Simulation summary

DFT-r2SCAN predicts that ZrAl3-type Pd3In (I4/mmm) (+1.5% uniaxial strain along [001]) has a volume of 16 Å³/atom.
DFT-PBEsol gives ZrAl2N (Cmmm) a density of 4.794 g/cm³, a mean distance to the nearest neighbour of 2.095 Å, a lattice constant a of 4.645 Å, a lattice constant b of 8.007 Å, a lattice constant c of 2.966 Å and a mean distance from the Al site to its 2 nearest neighbours of 2.019 Å.
WC gives Hf2MoPb (P4/mmm) a density of states within about 0.2 eV of the Fermi level of 0.492 states/eV per atom and a mean Fermi velocity of 4.448 10⁵ m/s.
PET-OMat-S (machine-learned potential) gives tetragonal Al$_{4}$PtGd$_{2}$Si$_{2}$ (No. 139) a bulk modulus of 93 GPa.
RPA@r2SCAN gives tetragonal MoTiNb$_{2}$ (No. 123) an energy of formation of 0.0 eV/atom.
DFT-HSE06 gives Ca2SiTe4 (Imma) (Imma order with 62% unlike pairs) a calculated band gap of 0.0 eV.
DFT-r2SCAN predicts that monoclinic ordered PbCdS$_{0.5}$Te$_{1.5}$ (No. 12) has a volume of 29 Å³/atom.
PET-OMat-S (machine-learned potential) predicts that Hf2Ir2Co2InAl (P-4m2) has a bulk modulus of 178 GPa.
DFT-r2SCAN gives monoclinic SnPbLi$_{2}$S$_{2}$Se$_{2}$ (No. 3) (P2 configuration, 44% heteroatomic pairs) a calculated band gap of 2.1 eV.
PET-OMat-S (machine-learned potential) gives Ba2WTiO6 (Fm-3m) a bulk modulus of 157 GPa.
DFT-PBEsol predicts that hexagonal BeRbP (No. 194) has a hole mass (harmonic mean over directions) of 0.404 m_e.
PET-OMat-S (machine-learned potential) predicts that orthorhombic ordered Mg$_{0.5}$Hg$_{0.25}$Zn$_{0.25}$Se$_{0.25}$Te$_{0.75}$ (No. 38) has a volume of 32 Å³/atom.
DFT-HSE06 predicts that BaC2 (C2/m) (on the lattice of CaC2) has a mean distance to the nearest neighbour of 1.677 Å and a mean distance from the Ba site to its 9 nearest neighbours of 2.786 Å.
MACE-MPA-0 (machine-learned potential) gives rhombohedral Ga$_{4}$BN$_{4}$Sb (No. 160) a shear modulus (Hill average) of 24.16 GPa, a Young's modulus (Hill average) of 65.65 GPa, an elastic constant C11 of 169.8 GPa, an elastic constant C12 of 117.0 GPa, an elastic constant C13 of 11.62 GPa and an elastic constant C33 of 123.2 GPa.
DFT-r2SCAN predicts that rhombohedral MnTeS$_{2}$ (No. 166) (+2% equibiaxial strain in (0001), other strain components zero) (remark: doubtful) has an orbital moment of the most magnetic element of 0.003 μB, an energy relative to the unstrained cell of 6.649 meV/atom and a mean in-plane stress, positive in tension of 2.267 GPa.
HSE06+D3 predicts that carbon dioxide phase I (remark: doubtful: two programs disagree under rVV10) has a volume of 15 Å³/atom. Experiment gives it a volume of 14.82 Å³/atom (150 K, diffraction).
DFT-PBEsol gives Y6SiGe5 (C2) an energy of formation of -1.0 eV/atom.
DFT-r2SCAN gives monoclinic indium niobate (InNbO$_{4}$) (No. 15) an onset of strong absorption (10 per μm) of 4.107 eV, a reflectance at 589 nm of 16.23 %, a refractive index at 589 nm of 2.349, an extinction coefficient at 589 nm of 0.000, a refractive index at 193 nm of 2.254 and an extinction coefficient at 193 nm of 1.125.
DFT-r2SCAN gives trigonal Pt$_{2}$LaSrP$_{2}$ (No. 164) (ε$_{biax}$ = -1% in the (0001) plane) a density of states within about 0.2 eV of the Fermi level of 0.220 states/eV per atom, an energy relative to the unstrained cell of 3.901 meV/atom and a mean in-plane stress, positive in tension of -2.806 GPa.
AM05 gives triclinic VTaO$_{5}$ (No. 2) a calculated smallest direct gap of 1.780 eV.
DFT-PBEsol predicts that orthorhombic LiCo$_{2}$Zr$_{2}$ (No. 71) (-3% axial strain along [010] at fixed cross-section) has an energy relative to the unstrained cell of 9.444 meV/atom and a uniaxial stress, positive in tension of -6.500 GPa.
N12 predicts that Zr4FeNiSb2 (Pm) (on the lattice of Zr4FeNiAs2) has a density of states within about 0.2 eV of the Fermi level of 0.806 states/eV per atom.
WC gives tetragonal BiY$_{2}$C$_{2}$ (No. 139) a density of states within about 0.2 eV of the Fermi level of 0.307 states/eV per atom.
DFT-HSE06 predicts that Rb4KNaLi2Te4 (I-42m) has a volume of 37 Å³/atom.